Task: estimate the r2SCAN result for a Na-for-Cu substitution in 2H-ScCuO$_{2}$ [P6$_{3}$/mmc] (1-in-8 replacement).
Answer: theoretical maximum gap around the Fermi energy 2.458 eV and theoretical energy of the lowest unoccupied state relative to the highest occupied state 2.458 eV
In experiments on undoped ScCuO2 (phase not stated), the optical gap is 3.3 eV.

Q: What does PBEsol give for an Y-for-Nb substitution in cation-ordered rock-salt Li$_{3}$NbO$_{4}$ (1-in-4 replacement)?
A: The theoretical maximum gap around the Fermi energy is 3.712 eV and the theoretical energy of the lowest unoccupied state relative to the highest occupied state is 0.000 eV.

Q: What does HSE06 give for a Zn-for-In substitution (next to 4 As) in In$_{3}$Ga$_{3}$As$_{5}$Sb [Pmm2] (1-in-6 replacement)?
A: The theoretical maximum gap around the Fermi energy is 0.549 eV and the theoretical energy of the lowest unoccupied state relative to the highest occupied state is 0.000 eV.

Q: What does LDA give for Ba4SrAu2O8 [I4/mmm]?
A: The theoretical maximum gap around the Fermi energy is 1.117 eV and the theoretical energy of the lowest unoccupied state relative to the highest occupied state is 1.117 eV.

Task: estimate the HSE06+D3(BJ) result for ordered In$_{0.375}$Ga$_{0.625}$Te$_{0.5}$Se$_{0.5}$ [Pm].
Answer: theoretical maximum gap around the Fermi energy 1.199 eV and theoretical energy of the lowest unoccupied state relative to the highest occupied state 1.199 eV

Q: What does HSE06+D3(BJ) give for Al$_{2}$NP [R3m]?
A: The theoretical maximum gap around the Fermi energy is 0.307 eV and the theoretical energy of the lowest unoccupied state relative to the highest occupied state is 0.307 eV.

Q: What does DD-RSH-CAM give for Zr$_{2}$Sn$_{2}$PtS$_{10}$ [P$\bar{3}$m1]?
A: The theoretical maximum gap around the Fermi energy is 1.429 eV and the theoretical energy of the lowest unoccupied state relative to the highest occupied state is 1.429 eV.

Task: estimate the HSE06 result for TiO$_{2}$-II.
Answer: theoretical maximum gap around the Fermi energy 4.239 eV and theoretical energy of the lowest unoccupied state relative to the highest occupied state 4.239 eV
Experimentally, TiO2 (Pbcn) has an optical gap of 3.18 eV (nanostructure, roughly, taken as an indirect gap, at an unstated temperature, by EELS and diffuse reflectance, on a nanocrystalline powder).

Q: What does evGW0@r²SCAN give for Fe substituting for Sb in Sb2Se2Te [R-3m] (1 in 14)?
A: The theoretical maximum gap around the Fermi energy is 0.739 eV and the theoretical energy of the lowest unoccupied state relative to the highest occupied state is 0.739 eV.

Task: estimate the LC-ωPBE result for H substituting for F (2-fold site) in RbKAlF5 [Pmmm] (1 in 20).
Answer: theoretical maximum gap around the Fermi energy 12.34 eV and theoretical energy of the lowest unoccupied state relative to the highest occupied state 12.34 eV

Q: What does r2SCAN give for a neutral Al vacancy in Cu2InAlO4 [Pmma] (32-atom cell)?
A: The theoretical maximum gap around the Fermi energy is 0.827 eV and the theoretical energy of the lowest unoccupied state relative to the highest occupied state is 0.000 eV.

Task: estimate the HSE06 result for a neutral native N interstitial in CsCdN$_{3}$O$_{6}$ [R3] (33-atom host supercell).
Answer: theoretical maximum gap around the Fermi energy 2.228 eV, theoretical energy of the lowest unoccupied state relative to the highest occupied state 1.916 eV, net spin magnetisation per cell 1 μB and largest local spin magnetic moment μ$_{spin}$ 0.228 μB

Task: estimate the r2SCAN result for a Bi-for-P substitution in chalcopyrite ZnSnP$_{2}$ (doped with 6.25% bismuth).
Answer: theoretical maximum gap around the Fermi energy 0.798 eV and theoretical energy of the lowest unoccupied state relative to the highest occupied state 0.798 eV
Experimentally, undoped ZnSnP2 (chalcopyrite, I-42d) has a band gap of 1.66 eV (at Γ).

Task: estimate the HSE06 result for a neutral F vacancy in Cs2KMoF6 [Fm-3m] (30-atom cell).
Answer: theoretical maximum gap around the Fermi energy 2.035 eV, theoretical energy of the lowest unoccupied state relative to the highest occupied state 2.035 eV, net spin magnetisation per cell 10 μB and largest local spin magnetic moment μ$_{spin}$ 2.243 μB

Task: estimate the HSE06 result for beta-Cu$_{3}$V$_{2}$O$_{8}$ (remark: not the ground state; doubtful).
Answer: theoretical maximum gap around the Fermi energy 2.583 eV
When Cu3V2O8 (P-1) is measured, the band gap is 2.18 eV (powder, diffuse reflectance).

Task: estimate the LDA result for Ga substituting for Zn in Mg2CdZnO4 [P-4m2] (1 in 8).
Answer: theoretical maximum gap around the Fermi energy 1.358 eV and theoretical energy of the lowest unoccupied state relative to the highest occupied state 0.000 eV

Task: estimate the HSE06 result for ordered AgBr$_{0.75}$I$_{0.25}$ [I$\bar{4}$2m].
Answer: theoretical maximum gap around the Fermi energy 2.426 eV and theoretical energy of the lowest unoccupied state relative to the highest occupied state 2.426 eV
In the lab, AgBr0.75I0.25 (alloy, Fm-3m) shows a band gap of 2.45 eV (4.2 K, analysis of the indirect optical absorption edge).

Task: estimate the HSE06 result for a P-for-Ge substitution in Sr$_{4}$GeTeI$_{2}$ [P2/m] (1-in-4 replacement).
Answer: theoretical maximum gap around the Fermi energy 0.679 eV and theoretical energy of the lowest unoccupied state relative to the highest occupied state 0.000 eV

Q: What does r²SCAN+SOC give for ordered GaTe$_{0.375}$Se$_{0.375}$S$_{0.25}$ [Cm]?
A: The theoretical maximum gap around the Fermi energy is 1.100 eV and the theoretical energy of the lowest unoccupied state relative to the highest occupied state is 1.100 eV.

Task: estimate the DD-PBE0 result for orthorhombic Sb$_{2}$S$_{3}$.
Answer: theoretical maximum gap around the Fermi energy 1.640 eV and theoretical energy of the lowest unoccupied state relative to the highest occupied state 1.640 eV
As measured, Sb2S3 (Pnma) has a band gap of 1.78 eV (direct).

Task: estimate the r²SCANh result for a Sn-for-I substitution in IOF$_{3}$ [P2$_{1}$2$_{1}$2$_{1}$] (doped with 12.5% tin).
Answer: theoretical maximum gap around the Fermi energy 2.550 eV, theoretical energy of the lowest unoccupied state relative to the highest occupied state 1.897 eV, net spin magnetisation per cell 1 μB and largest local spin magnetic moment μ$_{spin}$ 0.210 μB

Q: What does evGW0@PBEsol give for CaPdO$_{3}$ [Cmcm]?
A: The theoretical maximum gap around the Fermi energy is 2.147 eV and the theoretical energy of the lowest unoccupied state relative to the highest occupied state is 2.147 eV.

Q: What does r²SCAN+SOC give for a Zn-for-Ga substitution in In$_{3}$Ga$_{2}$AlAs$_{6}$ [Pmm2] (1-in-4 replacement)?
A: The theoretical maximum gap around the Fermi energy is 0.514 eV and the theoretical energy of the lowest unoccupied state relative to the highest occupied state is 0.000 eV.

Q: What does r2SCAN give for a Ru-for-Ti substitution in MnTiVSe$_{4}$ [P1] (1-in-4 replacement)?
A: The theoretical maximum gap around the Fermi energy is 0.462 eV and the theoretical energy of the lowest unoccupied state relative to the highest occupied state is 0.462 eV.